Calculated properties

Crystal & Space group & Case & measured & Theory & Remark & Result \\
\hline
BaMgHfTiO6 & F-43m & - & - & DFT-PBE & - & ΔHf -2.83 eV atom⁻¹ \\
h-BN & P63/mmc & -2.4% biaxial strain in the (0001) plane & BN (hexagonal (layered), P63/mmc): smallest direct gap 6.42 eV (film, 300 K, photocurrent excitation spectroscopy) & non-SCC DFTB+LJ (tight binding) & - & calculated Eg^dir 3.513 eV \\
ScInAl₂N₄ & P3m1, no. 156 & - & - & CHGNet 0.3.0 (machine-learned potential) & - & volume per atom 12.9 Å3/atom \\
cubic potassium metatantalate & - & under biaxial strain of +2% in the (001) plane & unstrained KTaO3 (Pm-3m): highest zone-centre phonon 543 cm⁻¹ (powder, 300 K, infrared reflectivity) & SevenNet-l3i5 (machine-learned potential) & without LO-TO splitting & highest-frequency Γ mode without LO–TO splitting 514 cm⁻¹ \\